B3LYP run on Cd4As2I3 (Pa-3), on the r2SCAN+rVV10 structure finished: calculated band-gap energy = 2.5 eV
HSE run on Ba3 P4 S16 Tb2 (Pbcn, orthorhombic) (remark: 4f levels left out) finished: calculated band-gap energy = 3.4 eV
r2SCAN0 run on CsCl-type thallium iodide finished: calculated band-gap energy = 3.2 eV [measured: TlI (Cmcm): band gap = 2.79 eV]
HSE run on gamma-copper(I) chloride finished: calculated band-gap energy = 2.4 eV [measured: band gap = 3.4 eV]